formula, symmetry, case, method, remark, highest optical phonon frequency at Γ [cm⁻¹], experimental value
CoIrSi4, "P4/mmm, no. 123", -, MACE-MPA-0 (machine-learned potential), without LO-TO splitting, 356, -
GaAl2As3, P3m1, -, GGA-PBEsol, without LO-TO splitting, 369, -
Ba3PbS4, "Pm-3m, no. 221", -, MACE-MPA-0 (machine-learned potential), without LO-TO splitting, 170, -
TiBiMn2O6, R3, -, PET-OMat-S (machine-learned potential), without LO-TO splitting, 602, -
C, "R-3m, no. 166", -, LDA, without LO-TO splitting, 1606, "C (diamond, Fd-3m): highest zone-centre phonon 1332 cm⁻¹ (single crystal, T2g, Raman)"
h-ScN, "P6_3/mmc, no. 194", -, GGA-PBEsol, without LO-TO splitting, 502, "ScN (Fm-3m): highest zone-centre phonon 340.7 cm⁻¹ (film, spectroscopic ellipsometry)"
GaAl2, I4/mmm, at 4 GPa, PET-OMat-S (machine-learned potential), without LO-TO splitting, 286, -
ReNiAs, "F-43m, no. 216", at the lattice parameters of ReNiSb, MACE-MPA-0 (machine-learned potential), without LO-TO splitting, 102, -
MoSi2-type Au2Al, "I4/mmm, no. 139", under an applied pressure of 16 GPa, PBE+D3(BJ)-ATM, without LO-TO splitting, 257, -
Mg2Co3Ni3C2, "P4mm, no. 99", -, PET-OMat-S (machine-learned potential), without LO-TO splitting, 698, -
MgAl3B8, "Pmmm, no. 47", +3.6% biaxial strain parallel to (001), GGA-PBEsol, without LO-TO splitting, 948, -
rock-salt AgCl, "Fm-3m, no. 225", -, GGA-PBEsol, without LO-TO splitting, 118, "highest zone-centre phonon 105 cm⁻¹ (290 K, far-infrared reflection)"
AlCl3, "C2/m, no. 12", -, PBE+D3(BJ), without LO-TO splitting, 441, -
HgZnSSe, R3m, -, PET-OMAD-S (machine-learned potential), without LO-TO splitting, 270, -
NiHg, "Pm-3m, no. 221", -, MACE-MPA-0 (machine-learned potential), without LO-TO splitting, 148, -
SiGe, R-3m, +2% uniaxial strain along [11-20], Tersoff (force field), without LO-TO splitting, 500, "Si0.5Ge0.5 (diamond-type random alloy, Fd-3m): highest zone-centre phonon 490 cm⁻¹ (film, 300 K, Raman scattering)"